Computed values

1. HfSiO4 (Cmmm, no. 65): PBE volume per atom 10 A^3/atom; vs experimental value: HfSiO4 (I41/amd): volume = 10.73 Å³/atom (diffraction)
2. SnTiBa2O6 (P4/mmm, no. 123), under biaxial strain of -0.5% in the (001) plane: LDA energy difference ΔE with respect to the unstrained lattice 0.752 meV/atom, mean in-plane stress (negative in compression) -1.866 GPa
3. GeZnSeTe (P-6m2, no. 187): LDA volume per atom 28 A^3/atom
4. Pb2ZrTiO6 (I4mm): PBEsol0 computed smallest direct gap 4.378 eV
5. PbSiGe2 (R3m): PET-MAD-S 1.6 (machine-learned potential) G_Hill 28.07 GPa, polycrystalline Young's modulus (Hill) 72.06 GPa, stiffness matrix element C11 92.91 GPa, stiffness matrix element C12 35.80 GPa, stiffness matrix element C13 33.20 GPa, stiffness matrix element C33 109.9 GPa
6. Ge-II: vdW-DF-cx mean density of states in a window of roughly ±0.2 eV centred on EF 0.401 states/eV per atom, average Fermi velocity 13.41 10⁵ m/s
7. AlB4N5 (Cm, no. 8): LDA (remark: doubtful) hole effective mass mh* harmonically averaged over directions 1.067 mₑ
8. GeSc2SeTe3 (Imm2, no. 44): PBEsol (remark: doubtful: it includes the strain energy of another functional's geometry) formation energy per atom -0.9 eV atom⁻¹